With PBEsol, we obtain for LiGaS2 (P3m1) (remark: doubtful) a static relative permittivity of 9.5.
With r2SCAN, we obtain for Mg₃Zn₃SSe₅ (Cm, #8) (+1.5% isotropic strain within the (001) plane) an a of 7.140 angstrom, a unit-cell edge length b of 12.37 angstrom, a length of lattice vector c of 7.017 angstrom, a mass density of 3.962 g cm⁻³, a ⟨dNN⟩ of 2.468 angstrom and a smallest first-neighbour distance of zinc of 2.412 angstrom.
With PET-OMat-S (machine-learned potential), we obtain for Ni₂Co₅Pt₃ intermetallic (P3m1, #156) a formation enthalpy of 0.05 eV per atom.
With MACE-MPA-0 (machine-learned potential), we obtain for Na₂SrV₄O₁₂ (sodium strontium vanadium oxide) (P4/nbm, #125) (uniaxial strain ε = +3% along [110]) an atomic volume of 15.9 Å³ per atom. Experiment gives unstrained Na2SrV4O12 (P4/nbm) a volume of 14.77 Å³/atom (diffraction).
Calculations on GeS₂O₆ (P2₁/c, #14) (lattice fixed to that of GeSe₂O₆) with HSE06@PBE yield a theoretical bandgap energy of 4.06 eV.
Calculations on TiMo₂SiC₄ (P3m1, #156) (P3m1 site ordering, fraction of unlike pairs = 40%) with optB86b-vdW (remark: doubtful: it includes the strain energy of another functional's geometry) yield an energy per atom referenced to the P3m1-ordered phase with 20% unlike pairs of 32.22 meV atom⁻¹.
Calculations on PtNi₃Ge₄ (platinum nickel germanide) (P2₁/m, #11) with MACE-MPA-0 (machine-learned potential) yield an atomic volume of 14.6 Å³ per atom.
With PBE, we obtain for HfTi₂O₆ (hafnium titanium oxide) (C2, #5) an atomic volume of 21.5 Å³ per atom.
Calculations on Ge3Si (P-6m2) (-1.5% uniaxial strain along [0001]) with LDA (remark: doubtful: the gap is so narrow that the bands may be crossed or inverted) yield a theoretical bandgap energy of 0.11 eV.
With PBEsol, we obtain for TeMoO₆ (P4mm, #99) (remark: doubtful) an atomic volume of 13.7 Å³ per atom.
Calculations on La2MnAlO6 (P4/mmm) (at 8 GPa) with PBEsol yield an atomic volume of 10.6 Å³ per atom.
Calculations on Li₂TaNbO₆ (lithium tantalum niobium oxide) (P4/m, #83) with PBE yield an elastic stiffness coefficient c33 of 468.7 GPa, an elastic stiffness coefficient c44 of 67.01 GPa, a Hill-averaged Poisson ratio of 0.225, a longitudinal sound speed in the polycrystalline material of 7.125 km/s, a transverse elastic wave velocity in the polycrystal of 4.245 km/s and a Debye temperature from elastic wave velocities of 618.5 K.